| crystal | space group | system | theory | remark | result | expt. |
|---|---|---|---|---|---|---|
| rutile-type iridium oxide | - | - | r²SCAN | - | electronic density of states near the Fermi level (within about 0.2 eV) 0.464 states/eV per atom | - |
| ordered Si0.5Sn0.5 | Cm | +1.5% strain along [010], no Poisson relaxation | r²SCAN | - | electronic density of states near the Fermi level (within about 0.2 eV) 0.031 states/eV per atom; strain energy 2.227 meV atom⁻¹; uniaxial tensile stress (negative in compression) 1.764 GPa | - |
| Cd2PbSnS4 | Cmmm | - | r²SCAN | - | electronic density of states near the Fermi level (within about 0.2 eV) 0.136 states/eV per atom | - |
| FeCoB | Ima2 | - | PBEsol | - | electronic density of states near the Fermi level (within about 0.2 eV) 0.753 states/eV per atom; spin polarisation near the Fermi level -26.73 %; largest local magnetic moment (spin contribution) 1.943 μB | - |
| Pt3Cu3Si2 | Pmmm | - | PBE | - | electronic density of states near the Fermi level (within about 0.2 eV) 0.483 states/eV per atom | - |
| ordered Sr0.5Ca0.5CuSb | P-3m1 | uniaxially strained by +1% along [0001] | PBE+D4 | doubtful | electronic density of states near the Fermi level (within about 0.2 eV) 0.082 states/eV per atom | - |
| TiAl (titanium aluminide) | P4/nmm | uniaxially strained by -1.5% along [100] | r²SCAN | - | electronic density of states near the Fermi level (within about 0.2 eV) 0.895 states/eV per atom; average band velocity magnitude at EF 2.631 10⁵ m/s; strain energy 2.048 meV atom⁻¹; uniaxial tensile stress (negative in compression) -2.587 GPa | - |
| CdSnO2 | P4/nmm | on the lattice of MgSnO2 | LDA | - | electronic density of states near the Fermi level (within about 0.2 eV) 0.193 states/eV per atom | - |
| Ba2TiVS6 | P-3m1 | - | LDA | doubtful | electronic density of states near the Fermi level (within about 0.2 eV) 0.338 states/eV per atom | - |
| RuIr2Co | C2/m | ε_biax = -0.8% in the (001) plane | WC | - | electronic density of states near the Fermi level (within about 0.2 eV) 1.168 states/eV per atom; average band velocity magnitude at EF 4.174 10⁵ m/s; spin polarisation near the Fermi level -4.33 %; largest local magnetic moment (spin contribution) 1.092 μB | - |
| V (vanadium) | Im-3m | P = 7.5 GPa | SCAN | - | electronic density of states near the Fermi level (within about 0.2 eV) 1.623 states/eV per atom; average band velocity magnitude at EF 4.270 10⁵ m/s | - |
| hcp cobalt | - | - | r2SCAN+rVV10 | - | electronic density of states near the Fermi level (within about 0.2 eV) 0.795 states/eV per atom; average band velocity magnitude at EF 3.911 10⁵ m/s; spin polarisation near the Fermi level -69.53 %; largest local magnetic moment (spin contribution) 1.747 μB | ordered moment 1.71 μB (powder, for Co) |
| In2NAs | P3m1 | - | WC | - | electronic density of states near the Fermi level (within about 0.2 eV) 0.199 states/eV per atom; average band velocity magnitude at EF 3.549 10⁵ m/s | - |
| PtNiS2 | Pmmm | ε_biax = +3% in the (001) plane, all other strains zero | PBE | doubtful | electronic density of states near the Fermi level (within about 0.2 eV) 0.266 states/eV per atom; average band velocity magnitude at EF 2.158 10⁵ m/s | - |
| ordered PbSn0.5Ge0.5 | P-4m2 | - | LDA | - | electronic density of states near the Fermi level (within about 0.2 eV) 0.140 states/eV per atom | - |
| W2MoGeSi5 | Cm | - | PBEsol | - | electronic density of states near the Fermi level (within about 0.2 eV) 0.096 states/eV per atom | - |
| Ag3AuCu2Sn2 | Pm | ε_biax = +1.5% in the (010) plane | PW91 | - | electronic density of states near the Fermi level (within about 0.2 eV) 0.275 states/eV per atom; avg. in-plane stress (+ = tension) 1.311 GPa | - |
| B82 Ni2In | - | - | r²SCAN | doubtful | electronic density of states near the Fermi level (within about 0.2 eV) 0.616 states/eV per atom | - |
| Ta2NbC3 | I4/mmm | +3% shear strain between [100] and [001] | PW91 | - | electronic density of states near the Fermi level (within about 0.2 eV) 0.288 states/eV per atom | - |
| ZrMoC2 | P4/mmm | ε_biax = -0.75% in the (001) plane | MS2 | - | electronic density of states near the Fermi level (within about 0.2 eV) 0.411 states/eV per atom; average band velocity magnitude at EF 6.400 10⁵ m/s | - |
| AgAl | R-3m | uniaxially strained by -3% along [1-100] | PBEsol | - | electronic density of states near the Fermi level (within about 0.2 eV) 0.326 states/eV per atom; strain energy 1.433 meV atom⁻¹; uniaxial tensile stress (negative in compression) -1.602 GPa | - |
| TiTaNbC3 | P3m1 | ε_biax = +2.25% in the (10-10) plane, all other strains zero | PBE | - | electronic density of states near the Fermi level (within about 0.2 eV) 0.330 states/eV per atom | - |
| Ga2NAs | P3m1 | lattice parameters set to Ga2NP values | PBE | - | electronic density of states near the Fermi level (within about 0.2 eV) 0.096 states/eV per atom | - |
| IrCoAl2 | P4/mmm | - | LDA | - | electronic density of states near the Fermi level (within about 0.2 eV) 0.353 states/eV per atom; average band velocity magnitude at EF 3.553 10⁵ m/s; Voigt–Reuss–Hill shear modulus 128.0 GPa; E_VRH 324.3 GPa; elastic stiffness c11 374.9 GPa; elastic stiffness c12 160.5 GPa | - |
| CoPd | P-6m2 | lattice parameters set to CoAg values | PBE | - | electronic density of states near the Fermi level (within about 0.2 eV) 1.240 states/eV per atom; average band velocity magnitude at EF 3.057 10⁵ m/s; spin polarisation near the Fermi level -73.73 %; largest local magnetic moment (spin contribution) 1.999 μB | unstrained CoPd (phase not stated): ordered moment 2 μB (for Co, neutron diffraction) |
| cubic perovskite calcium ruthenium trioxide | - | lattice parameters set to SrRuO3 values | LDA | - | electronic density of states near the Fermi level (within about 0.2 eV) 0.839 states/eV per atom; spin polarisation near the Fermi level 14.44 %; largest local magnetic moment (spin contribution) 0.607 μB | - |
| SrHfRu4Si4 | C2/m | ε_biax = +1.6% in the (010) plane, all other strains zero | r²SCAN | - | electronic density of states near the Fermi level (within about 0.2 eV) 0.449 states/eV per atom | - |
| SrHfSb6 | Cm | P = 3 GPa | PBE | - | electronic density of states near the Fermi level (within about 0.2 eV) 0.453 states/eV per atom | - |
| HfWCSi | R3m | uniaxially strained by +2% along [1-100] | PBE | - | electronic density of states near the Fermi level (within about 0.2 eV) 0.333 states/eV per atom; average band velocity magnitude at EF 3.834 10⁵ m/s | - |
| fcc indium | - | - | AM05 | - | electronic density of states near the Fermi level (within about 0.2 eV) 0.485 states/eV per atom; average band velocity magnitude at EF 13.68 10⁵ m/s | - |
| WCS | C2/m | at 7.5 GPa | rev-vdW-DF2 | - | electronic density of states near the Fermi level (within about 0.2 eV) 0.379 states/eV per atom | - |
| GaSbTe3 | - | two-dimensional (2D) nanosheet | r²SCAN | - | electronic density of states near the Fermi level (within about 0.2 eV) 0.316 states/eV per atom | - |